Simulation summary

Compound; Symmetry; Case; experiment; Method; Remark; Result
calcium orthostannate (Ca₂SnO₄); Pbam; -; volume = 13.02 Å³/atom (diffraction); DFT-r2SCAN; -; volume 13.0 Å³ per atom
zinc telluride (ZnTe); P6₄22; -; ZnTe (cubic, F-43m): band gap = 2.25 eV (300 K), band gap = 2.28 eV (300 K, direct); DFT-HSE06; -; "calculated least direct gap 1.43 eV; calculated band gap with spin-orbit coupling 1.27 eV"
Nb₂Co₃Ga (11-22); P6₃/mmc; -; -; DFT-r2SCAN; -; surface energy 2.51 J/m²
potassium manganate(VI) (K₂MnO₄); Pnma; -; -; r2SCAN+U; the magnetic order is undecided; net magnetic moment 0.14 μB per atom
CrMn₃; Cm; -; -; DFT-r2SCAN; -; net magnetic moment 1.20 μB per atom
dimorphite (tetraarsenic trisulfide); -; -; volume = 26.28 Å³/atom (diffraction); r2SCAN+rVV10; -; volume 26.1 Å³ per atom
HfHg; P4/nmm; -; -; r2SCAN with the coupling to phonons; -; Sommerfeld coefficient γ in r2SCAN 6.30 mJ/(mol K²)
β-copper hypophosphite; -; -; -; r2SCAN+rVV10; -; formation energy -1.05 eV per atom
MgGa; I41/a; (310) surface; -; DFT-PBEsol; -; work function 3.75 eV
BaYMn4P4; P4/mmm; -; -; DFT-r2SCAN; -; "largest atomic moment 3.33 μB; magnetisation 0.00 T; size of the spin polarisation at Fermi level 0.00 %; lead of parallel spins over the best other order -195 meV per magnetic atom"
Mn₂FeIrP₂; Pmc2₁; -; -; DFT-r2SCAN; -; volume 12.9 Å³ per atom
RuGe₂ (10-1); C2/m; -; -; DFT-r2SCAN; -; work function 4.58 eV
orthorhombic La2CoO4; Cmce; transition: Néel; -; HSE06 fit to orders; -; "mean-field Néel temperature by the fit to orders in HSE06 279 K; Curie-Weiss temperature by the fit to orders in HSE06 -311 K; magnon bandwidth by the fit to orders in HSE06 48 meV; magnon speed by the fit to orders in HSE06 20.5 km/s"
alpha-zinc pyrovanadate; C2/c; -; -; DFT-r2SCAN; -; "shear modulus 32 GPa; Young's modulus 81 GPa"
Ruddlesden-Popper barium orthoplumbate; I4/mmm; -; -; r2SCAN+rVV10; -; net magnetic moment 0.00 μB per atom
FeCuAl; P4/nmm; (110) surface; -; DFT-r2SCAN; -; surface energy 1.68 J/m²
Ca₂FeIrO₆; P2₁/c; -; -; r2SCAN+U; -; "density 6.20 g/cm³; energy above competing phases 3 meV/atom"
YAgHg₂F₈; I422; -; -; DFT-r2SCAN; -; "density 7.23 g/cm³; energy above competing phases 24 meV/atom; cohesive energy 3.72 eV/atom"
La2TiN3; Immm; double counting: following, bands: r2scan, kelvin: 600; -; r2SCAN+DMFT at 600 K, paramagnetic; -; "paramagnet's gap by DMFT 0.0 eV; mass enhancement by DMFT 1.13; electronic heat capacity coefficient γ by DMFT, per formula unit 2.0 mJ/(mol K²); lasting local moment by DMFT 0.09 μB; instantaneous local moment by DMFT 1.333 μB"
HfSn2O6; P42/mnm; -; -; DFT-HSE06; -; "calculated least direct gap 4.15 eV; calculated band gap with spin-orbit coupling 4.15 eV"
Mn₂₄Fe₅; Fmm2; -; -; DFT-r2SCAN; -; bulk modulus 72 GPa
Zr₄Co₄Si₇; I4/mmm; -; -; PBEsol+DMFT at 600 K with a fixed double counting; -; magnetic ions' share of the states at the poorer edge of the gap by DMFT, taken as 0 if there is no gap or a wide band sets it 0.00 %
half-Heusler YNiBi (100); -; ISPIN = 1; -; r2SCAN+rVV10; -; surface energy 1.40 J/m²
Sr₅B₄TeO₁₄; P4/mnc; -; volume = 12.52 Å³/atom (293 K, diffraction); DFT-r2SCAN; -; volume 12.6 Å³ per atom
FeIr₄ (120); I4/m; -; -; DFT-r2SCAN; -; surface energy 2.93 J/m²
Ni₂Mn₃O₈; C2/m; start: HSE06; -; G₀W₀@HSE06; -; "band gap by G0W0 from HSE06 3.16 eV; least direct gap within one spin by G0W0 from HSE06 3.34 eV; splitting of the conduction edge between the spins by G0W0 from HSE06 0.08 eV; splitting of the valence edge between the spins by G0W0 from HSE06 0.04 eV"
FeIr₇; Fm-3m; double counting: fixed, kelvin: 600; -; r2SCAN+DMFT at 600 K with a fixed double counting; -; magnetic ions' share of the states at the poorer edge of the gap by DMFT, taken as 0 if there is no gap or a wide band sets it 0.00 %
Ba6Y2Al4O15; P2/c; -; Ba6Y2Al4O15 (phase not stated): shear modulus = 52.9 GPa (ceramic), Young's modulus = 132.7 GPa (ceramic); DFT-r2SCAN; -; "shear modulus 59 GPa; Young's modulus 150 GPa"
Nb₂Se₂S; P2₁/m; -; -; DFT-r2SCAN; -; "density 6.28 g/cm³; energy above competing phases 38 meV/atom; cohesive energy 5.28 eV/atom; states at Fermi level 0.37 per eV per atom"
Sc₃OsC₄ (001); Immm; -; -; DFT-r2SCAN; -; work function 2.15 eV
Rb₄As₂S₅; Cm; -; -; r2SCANh; -; net magnetic moment 0.00 μB per atom
SrAlSi₅O₂N₇; P1; -; -; DFT-HSE06; -; calculated band gap 4.75 eV